Computed values

At the AM05 level, rock-salt rubidium fluoride in Fm-3m shows a rigidity modulus μ of the isotropic aggregate of 13.7 GPa, a tensile modulus (isotropic) of 34.5 GPa, a Poisson's ratio (polycrystalline average) of 0.260, a second-order elastic constant C11 of 48.0 GPa, a second-order elastic constant C12 of 11.8 GPa and a second-order elastic constant C13 of 11.8 GPa. Experiment gives it a shear modulus of 12.7 GPa, a Young's modulus of 33.35 GPa (NaCl structure, polycrystal, 298 K, Voigt-Reuss-Hill average of single-crystal constants, from single-crystal elastic constants), a Poisson's ratio of 0.276 (298.15 K), a C11 of 55.2 GPa (NaCl type, single crystal, 298 K) and a C12 of 13.95 GPa (NaCl structure, single crystal, 298 K, adiabatic, ultrasonic).
At the vdW-DF-cx level, eta-Ni3Ti in P63/mmc shows a rigidity modulus μ of the isotropic aggregate of 108 GPa, a tensile modulus (isotropic) of 276 GPa, a Poisson's ratio (polycrystalline average) of 0.284, a second-order elastic constant C11 of 369 GPa, a second-order elastic constant C12 of 146 GPa and a second-order elastic constant C13 of 123 GPa.
According to vdW-DF2, V4GaS8 in F-43m has a rigidity modulus μ of the isotropic aggregate of 39.9 GPa, a tensile modulus (isotropic) of 98.9 GPa, a Poisson's ratio (polycrystalline average) of 0.240, a second-order elastic constant C11 of 105 GPa, a second-order elastic constant C12 of 42.6 GPa and a second-order elastic constant C13 of 42.6 GPa.
According to r2SCAN+D4, olivine cobalt(II) orthosilicate has a rigidity modulus μ of the isotropic aggregate of 62.0 GPa, a tensile modulus (isotropic) of 164 GPa, a Poisson's ratio (polycrystalline average) of 0.323, a second-order elastic constant C11 of 202 GPa, a second-order elastic constant C12 of 107 GPa and a second-order elastic constant C13 of 111 GPa. Experiment gives it a shear modulus of 62 GPa (olivine, single crystal, 298 K, Hill average of single-crystal constants, resonance) and a Poisson's ratio of 0.316 (olivine, single crystal, 298 K, Hill average of single-crystal constants, resonance).
According to HSEsol, A-lanthanum(III) oxide has a rigidity modulus μ of the isotropic aggregate of 47.1 GPa, a tensile modulus (isotropic) of 126 GPa, a Poisson's ratio (polycrystalline average) of 0.339, a second-order elastic constant C11 of 230 GPa, a second-order elastic constant C12 of 136 GPa and a second-order elastic constant C13 of 90.3 GPa.
According to r2SCAN, bütschliite K2CaC2O6 has a rigidity modulus μ of the isotropic aggregate of 24.3 GPa, a tensile modulus (isotropic) of 63.4 GPa, a Poisson's ratio (polycrystalline average) of 0.301, a second-order elastic constant C11 of 130 GPa, a second-order elastic constant C12 of 41.1 GPa and a second-order elastic constant C13 of 32.5 GPa.
According to PBE, beryllium carbide in Fm-3m has a rigidity modulus μ of the isotropic aggregate of 230 GPa, a tensile modulus (isotropic) of 501 GPa, a Poisson's ratio (polycrystalline average) of 0.0870, a second-order elastic constant C11 of 572 GPa, a second-order elastic constant C12 of 17.1 GPa and a second-order elastic constant C13 of 17.1 GPa. In the lab, it shows a Young's modulus of 314.4 GPa (CaF2 type) and a Poisson's ratio of 0.1.
According to r2SCAN+U, hedenbergite (FeCaSi2O6) has a rigidity modulus μ of the isotropic aggregate of 51.0 GPa, a tensile modulus (isotropic) of 134 GPa, a Poisson's ratio (polycrystalline average) of 0.309, a second-order elastic constant C11 of 213 GPa, a second-order elastic constant C12 of 88.0 GPa and a second-order elastic constant C13 of 66.1 GPa. As measured, FeCaSi2O6 (C2/c) has a shear modulus of 61 GPa (hedenbergite, single crystal, 298 K, isotropic average).
At the r2SCAN+rVV10 level, galena (PbS) in Fm-3m shows a rigidity modulus μ of the isotropic aggregate of 33.1 GPa, a tensile modulus (isotropic) of 84.2 GPa, a Poisson's ratio (polycrystalline average) of 0.269, a second-order elastic constant C11 of 149 GPa, a second-order elastic constant C12 of 16.7 GPa and a second-order elastic constant C13 of 16.7 GPa. Experiment gives PbS (Fm-3m) a shear modulus of 33 GPa (cubic, polycrystal, 293 K), a Young's modulus of 70.4 GPa (ultrasonic pulse echo), a Poisson's ratio of 0.27 (cubic, polycrystal, 293 K), a C11 of 126.1 GPa (rock salt, 300 K) and a C12 of 29.8 GPa (cubic).
According to B3LYP, garnet-type Al2Co3Si3O12 has a rigidity modulus μ of the isotropic aggregate of 80.8 GPa, a tensile modulus (isotropic) of 208 GPa, a Poisson's ratio (polycrystalline average) of 0.286, a second-order elastic constant C11 of 275 GPa, a second-order elastic constant C12 of 105 GPa and a second-order elastic constant C13 of 105 GPa.
According to HSEsol, otavite (cadmium carbonate) in R-3c has a rigidity modulus μ of the isotropic aggregate of 38.1 GPa, a tensile modulus (isotropic) of 103 GPa, a Poisson's ratio (polycrystalline average) of 0.346, a second-order elastic constant C11 of 203 GPa, a second-order elastic constant C12 of 105 GPa and a second-order elastic constant C13 of 84.2 GPa.
According to optB88-vdW, Sn3Ce in Pm-3m has a rigidity modulus μ of the isotropic aggregate of 30.2 GPa, a tensile modulus (isotropic) of 77.1 GPa, a Poisson's ratio (polycrystalline average) of 0.277, a second-order elastic constant C11 of 85.2 GPa, a second-order elastic constant C12 of 43.8 GPa and a second-order elastic constant C13 of 43.8 GPa. Experimentally, it has a Young's modulus of 69 GPa (nanoindentation) and a C11 of 81 GPa.
At the HSE06 level, antifluorite lithia shows a rigidity modulus μ of the isotropic aggregate of 75.4 GPa, a tensile modulus (isotropic) of 176 GPa, a Poisson's ratio (polycrystalline average) of 0.168, a second-order elastic constant C11 of 220 GPa, a second-order elastic constant C12 of 22.5 GPa and a second-order elastic constant C13 of 22.5 GPa. Experimentally, it has a Young's modulus of 140 GPa (ceramic), a C11 of 202 GPa (300 K, inelastic neutron scattering) and a C12 of 25 GPa.
According to vdW-DF-cx, ordered chalcopyrite zinc tin phosphide has a rigidity modulus μ of the isotropic aggregate of 39.3 GPa, a tensile modulus (isotropic) of 99.6 GPa, a Poisson's ratio (polycrystalline average) of 0.267, a second-order elastic constant C11 of 105 GPa, a second-order elastic constant C12 of 54.3 GPa and a second-order elastic constant C13 of 53.9 GPa.
According to PBEsol, rock-salt SrSe in Fm-3m has a rigidity modulus μ of the isotropic aggregate of 29.2 GPa, a tensile modulus (isotropic) of 72.2 GPa, a Poisson's ratio (polycrystalline average) of 0.235, a second-order elastic constant C11 of 106 GPa, a second-order elastic constant C12 of 14.8 GPa and a second-order elastic constant C13 of 14.8 GPa.
At the r2SCAN0 level, gamma-cuprous iodide shows a rigidity modulus μ of the isotropic aggregate of 14.6 GPa, a tensile modulus (isotropic) of 39.1 GPa, a Poisson's ratio (polycrystalline average) of 0.336, a second-order elastic constant C11 of 51.1 GPa, a second-order elastic constant C12 of 34.2 GPa and a second-order elastic constant C13 of 34.2 GPa. When it is measured, the C11 is 45.1 GPa (sphalerite) and the C12 is 30.7 GPa (sphalerite).
According to optB88-vdW, spessartine (Al2Mn3Si3O12) has a rigidity modulus μ of the isotropic aggregate of 84.7 GPa, a tensile modulus (isotropic) of 217 GPa, a Poisson's ratio (polycrystalline average) of 0.282, a second-order elastic constant C11 of 285 GPa, a second-order elastic constant C12 of 107 GPa and a second-order elastic constant C13 of 107 GPa. When it is measured, the shear modulus is 96.3 GPa (Brillouin scattering), the Poisson's ratio is 0.274 (garnet, single crystal, 298 K, Hill average of single-crystal constants, resonance), the C11 is 310 GPa (295 K, Brillouin scattering) and the C12 is 113.5 GPa (spessartite, garnet, single crystal, 298 K, 95 mol% spessartite).
According to r2SCAN+D3, chalcopyrite copper aluminum sulfide in I-42d has a rigidity modulus μ of the isotropic aggregate of 38.2 GPa, a tensile modulus (isotropic) of 101 GPa, a Poisson's ratio (polycrystalline average) of 0.317, a second-order elastic constant C11 of 122 GPa, a second-order elastic constant C12 of 73.8 GPa and a second-order elastic constant C13 of 77.5 GPa.
According to revPBE+D3, GdVO4 in I41/amd has a rigidity modulus μ of the isotropic aggregate of 44.0 GPa, a tensile modulus (isotropic) of 118 GPa, a Poisson's ratio (polycrystalline average) of 0.343, a second-order elastic constant C11 of 230 GPa, a second-order elastic constant C12 of 43.1 GPa and a second-order elastic constant C13 of 79.3 GPa.
At the LDA level, Mg10Si3O18H4 in Pnn2 shows a rigidity modulus μ of the isotropic aggregate of 99.7 GPa, a tensile modulus (isotropic) of 247 GPa, a Poisson's ratio (polycrystalline average) of 0.239, a second-order elastic constant C11 of 290 GPa, a second-order elastic constant C12 of 77.5 GPa and a second-order elastic constant C13 of 99.6 GPa. Experimentally, Mg10Si3O18H4 (superhydrous B, Pnnm) has a shear modulus of 96.99 GPa (Hill average of single-crystal elastic constants) and a Poisson's ratio of 0.24 (Hill average of single-crystal elastic constants).
At the vdW-DF-cx level, dicalcium nitride in R-3m shows a rigidity modulus μ of the isotropic aggregate of 16.7 GPa, a tensile modulus (isotropic) of 43.4 GPa, a Poisson's ratio (polycrystalline average) of 0.302, a second-order elastic constant C11 of 105 GPa, a second-order elastic constant C12 of 28.8 GPa and a second-order elastic constant C13 of 6.2 GPa.
At the r2SCAN+D4 level, hexagonal vanadium diboride shows a rigidity modulus μ of the isotropic aggregate of 265 GPa, a tensile modulus (isotropic) of 615 GPa, a Poisson's ratio (polycrystalline average) of 0.161, a second-order elastic constant C11 of 736 GPa, a second-order elastic constant C12 of 124 GPa and a second-order elastic constant C13 of 126 GPa. As measured, it has a Young's modulus of 510 GPa.
At the HSEsol level, AlB2-type scandium diboride shows a rigidity modulus μ of the isotropic aggregate of 220 GPa, a tensile modulus (isotropic) of 487 GPa, a Poisson's ratio (polycrystalline average) of 0.109, a second-order elastic constant C11 of 548 GPa, a second-order elastic constant C12 of 49.3 GPa and a second-order elastic constant C13 of 65.8 GPa. Experiment gives it a Young's modulus of 480 GPa (experiment quoted from Levchenko et al.).
According to PBE0, barium zinc fluoride in Cmc21 has a rigidity modulus μ of the isotropic aggregate of 25.8 GPa, a tensile modulus (isotropic) of 67.8 GPa, a Poisson's ratio (polycrystalline average) of 0.315, a second-order elastic constant C11 of 132 GPa, a second-order elastic constant C12 of 42.7 GPa and a second-order elastic constant C13 of 66.1 GPa.
According to HSE06, Fe7C3 in Pnma (remark: it relaxed far from the starting structure; perhaps far from converged in the k-mesh) has a rigidity modulus μ of the isotropic aggregate of 71.6 GPa, a tensile modulus (isotropic) of 184 GPa, a Poisson's ratio (polycrystalline average) of 0.288, a second-order elastic constant C11 of 161 GPa, a second-order elastic constant C12 of 86.7 GPa and a second-order elastic constant C13 of 115 GPa.
At the OFR2 level, Lu in P63/mmc shows a rigidity modulus μ of the isotropic aggregate of 34.9 GPa, a tensile modulus (isotropic) of 84.8 GPa, a Poisson's ratio (polycrystalline average) of 0.215, a second-order elastic constant C11 of 99.6 GPa, a second-order elastic constant C12 of 31.5 GPa and a second-order elastic constant C13 of 21.3 GPa. Experimentally, Lu (P63/mmc) has a shear modulus of 27.2 GPa (single crystal, Hill average of measured single-crystal constants), a Young's modulus of 68.6 GPa (hcp, 300 K), a Poisson's ratio of 0.261 (polycrystal, 295 K), a C11 of 86.23 GPa (hcp, single crystal, 300 K), a C12 of 32 GPa (hcp, single crystal, 300 K, adiabatic) and a C13 of 27.8 GPa (hcp, single crystal, 198 K).
At the BLYP level, olivine-type beryllium aluminum oxide shows a rigidity modulus μ of the isotropic aggregate of 141 GPa, a tensile modulus (isotropic) of 344 GPa, a Poisson's ratio (polycrystalline average) of 0.222, a second-order elastic constant C11 of 390 GPa, a second-order elastic constant C12 of 112 GPa and a second-order elastic constant C13 of 90.0 GPa. In the lab, it shows a shear modulus of 160 GPa (chrysoberyl, single crystal, 298 K, isotropic average), a Young's modulus of 446 GPa and a Poisson's ratio of 0.3.
At the rev-vdW-DF2 level, NbN in Fm-3m shows a rigidity modulus μ of the isotropic aggregate of 133 GPa, a tensile modulus (isotropic) of 350 GPa, a Poisson's ratio (polycrystalline average) of 0.318, a second-order elastic constant C11 of 706 GPa, a second-order elastic constant C12 of 128 GPa and a second-order elastic constant C13 of 128 GPa. When it is measured, the shear modulus is 165 GPa (Voigt average of elastic constants measured by neutron scattering), the Young's modulus is 400 GPa (sound velocity), the Poisson's ratio is 0.26 (sound velocity), the C11 is 608 GPa (295 K, neutron scattering) and the C12 is 134 GPa (295 K, neutron scattering).
According to r2SCANh, hcp scandium in P63/mmc has a rigidity modulus μ of the isotropic aggregate of 41.4 GPa, a tensile modulus (isotropic) of 101 GPa, a Poisson's ratio (polycrystalline average) of 0.216, a second-order elastic constant C11 of 117 GPa, a second-order elastic constant C12 of 44.5 GPa and a second-order elastic constant C13 of 17.9 GPa. When Sc (P63/mmc) is measured, the shear modulus is 29.4 GPa (298 K), the Young's modulus is 74.4 GPa (hexagonal), the Poisson's ratio is 0.279 (α), the C11 is 98.6 GPa (single crystal, 300 K), the C12 is 39.7 GPa (hcp, 300 K) and the C13 is 29.5 GPa (single crystal, 300 K).
According to SCAN, In in I4/mmm has a rigidity modulus μ of the isotropic aggregate of 4.63 GPa, a tensile modulus (isotropic) of 13.4 GPa, a Poisson's ratio (polycrystalline average) of 0.446, a second-order elastic constant C11 of 67.6 GPa, a second-order elastic constant C12 of 26.7 GPa and a second-order elastic constant C13 of 35.8 GPa. When In (I4/mmm) is measured, the shear modulus is 3.68 GPa (A6), the Young's modulus is 10.8 GPa (face-centred tetragonal), the Poisson's ratio is 0.455 (A6 (tetragonal)), the C11 is 45.35 GPa (tetragonal, single crystal, 300 K, adiabatic), the C12 is 40.06 GPa (tetragonal, single crystal, 300 K, adiabatic) and the C13 is 40.5 GPa (single crystal, 293 K).
At the r2SCAN+D3 level, rock-salt barium sulphide in Fm-3m shows a rigidity modulus μ of the isotropic aggregate of 26.6 GPa, a tensile modulus (isotropic) of 66.9 GPa, a Poisson's ratio (polycrystalline average) of 0.259, a second-order elastic constant C11 of 104 GPa, a second-order elastic constant C12 of 17.1 GPa and a second-order elastic constant C13 of 17.1 GPa.
At the vdW-DF-cx level, perovskite potassium nickel trifluoride shows a rigidity modulus μ of the isotropic aggregate of 43.3 GPa, a tensile modulus (isotropic) of 111 GPa, a Poisson's ratio (polycrystalline average) of 0.276, a second-order elastic constant C11 of 159 GPa, a second-order elastic constant C12 of 44.0 GPa and a second-order elastic constant C13 of 44.0 GPa. In the lab, it shows a shear modulus of 45.6 GPa (perovskite, 298 K, Hill average of measured single-crystal constants, ultrasonic pulse) and a Poisson's ratio of 0.273 (cubic perovskite, 298 K, Hill average of measured single-crystal elastic constants, ultrasonic pulse).